Simulation summary

With DFT-r2SCAN, we obtain for hexagonal NiSrO3 (P63/mmc) ((11-20) in-plane biaxial strain of +1.6%) a mean atomic volume of 12.1 A^3/atom.

With AM05, we obtain for trigonal VTiCSi (P-3m1) (-1.6% [0001] uniaxial strain) a mean atomic volume of 11.7 A^3/atom.

Calculations on triclinic CH3F2NOS (P-1) ((100) in-plane biaxial strain of +1%) with r²SCAN+D3(BJ) yield a mean atomic volume of 11.2 A^3/atom.

Calculations on monoclinic In2AuAg3Ba3 (Cm) ((100) in-plane biaxial strain of -1%) with DFT-PBEsol yield a mean atomic volume of 28.4 A^3/atom.

With DFT-r2SCAN, we obtain for monoclinic ordered Rb0.5Li1.5S (C2/m) ((100) in-plane biaxial strain of +2.25%) a mean atomic volume of 21.3 A^3/atom.

With M06-SX, we obtain for trigonal MgSr2H6 (P-3m1) a mean atomic volume of 12.4 A^3/atom.

With DFT-PBEsol, we obtain for hcp Ga a mean atomic volume of 17.9 A^3/atom. As measured, Ga (Cmcm) has a volume of 18.63 Å³/atom (220 K, diffraction).

With PET-OMat-S (machine-learned potential), we obtain for hexagonal ordered V2In0.5Al0.5C (P-6m2) (at 9 GPa) a mean atomic volume of 12.1 A^3/atom.

With MEAM (force field), we obtain for cubic AlNiTi6 (Pm-3) ((001) in-plane biaxial strain of +0.5%) a mean atomic volume of 16.4 A^3/atom.

Calculations on orthorhombic Bi2FeRhO8 (Cmmm) with DFT-PBEsol (remark: doubtful) yield a mean atomic volume of 12.1 A^3/atom.

With MACE-MPA-0 (machine-learned potential), we obtain for YScSe2O6F2 (Pm) (+1.6% biaxial strain in the (010) plane) a mean atomic volume of 16.7 A^3/atom.

Calculations on rhombohedral ordered Ge0.8Sn0.2S0.2Te0.8 (R-3m) (at 0.5 GPa) with PET-OMAD-S (machine-learned potential) yield a mean atomic volume of 24.9 A^3/atom.

Calculations on SiO2 (I41/amd) (-0.5% uniaxial strain along [100]) with DFT-PBEsol yield a mean atomic volume of 20.1 A^3/atom. Measurements on unstrained SiO2 (P3221) find a volume of 12.58 Å³/atom (298 K, diffraction).

Calculations on cubic AgHfF6 (Fm-3m) with r²SCAN-L yield a mean atomic volume of 18.5 A^3/atom.

Calculations on Pt5Ni7 (Cm) with SevenNet-0 (machine-learned potential) yield a mean atomic volume of 12.9 A^3/atom.

With DFT-PBEsol, we obtain for γ′-Co3Ti ((110) in-plane biaxial strain of +1.5%) a mean atomic volume of 11.5 A^3/atom. Experimentally, unstrained Co3Ti (Pm-3m) has a volume of 11.38 Å³/atom (diffraction).

With DFT-HSE06, we obtain for hexagonal Pt3V (P63/mmc) (without spin polarization) a mean atomic volume of 14.5 A^3/atom. When Pt3V (Pm-3m) is measured, the volume is 14.59 Å³/atom (diffraction).

Calculations on rhombohedral TlLi2AsI6 (R-3) with MACE-MPA-0 (machine-learned potential) yield a mean atomic volume of 39.7 A^3/atom.

With DFT-HSE06, we obtain for Ruddlesden–Popper Nb2SrLi2O7 (I4/mmm) a mean atomic volume of 11.7 A^3/atom. When it is measured, the volume is 11.76 Å³/atom (diffraction).

Calculations on tetragonal InMn2CuS4 (I-42m) with DFT-PBEsol yield a mean atomic volume of 20.0 A^3/atom.

With DFT-PBEsol, we obtain for monoclinic BeSb2 (P21/c) (at 5 GPa) a mean atomic volume of 23.9 A^3/atom.

With PET-MAD-S 1.6+D3(BJ) (machine-learned potential), we obtain for orthorhombic GaY3O6 (Cmc21) (+2.4% [100] uniaxial strain) a mean atomic volume of 13.3 A^3/atom.

With DFT-PBEsol, we obtain for monoclinic Zn2Cd5STe6 (Cm) a mean atomic volume of 30.9 A^3/atom.

With DFT-PBEsol, we obtain for cubic BiIn3Ag12 (Im-3m) a mean atomic volume of 18.2 A^3/atom.

Calculations on orthorhombic GeSi5C5Sn (Pmm2) with SevenNet-l3i5 (machine-learned potential) yield a mean atomic volume of 13.0 A^3/atom.

Calculations on A15 IrNb3 (-0.5% [111] uniaxial strain) with DFT-PBEsol yield a mean atomic volume of 16.6 A^3/atom. Experiment gives unstrained IrNb3 (Pm-3n) a volume of 16.89 Å³/atom (diffraction).

Calculations on orthorhombic InB4Sb5 (Imm2) with DFT-r2SCAN yield a mean atomic volume of 20.8 A^3/atom.

With r²SCAN+D3(BJ), we obtain for ZrTi2Pd5 (Imm2) a mean atomic volume of 15.8 A^3/atom.

With DFT-PBEsol, we obtain for trigonal InCdRbCl6 (P312) a mean atomic volume of 31.0 A^3/atom.

With r²SCAN+D3(BJ), we obtain for rhombohedral CS14 (R-3m) ((0001) in-plane biaxial strain of +3%) a mean atomic volume of 26.6 A^3/atom. Experiment gives unstrained CS14 (R-3m) a volume of 25.30 Å³/atom (diffraction).

Calculations on rhombohedral CuLuO2 (R-3m) with DFT-HSE06 yield a mean atomic volume of 14.8 A^3/atom.

Calculations on RbCaCl3 (P4/mbm) with PET-OMAD-S (machine-learned potential) yield a mean atomic volume of 29.3 A^3/atom.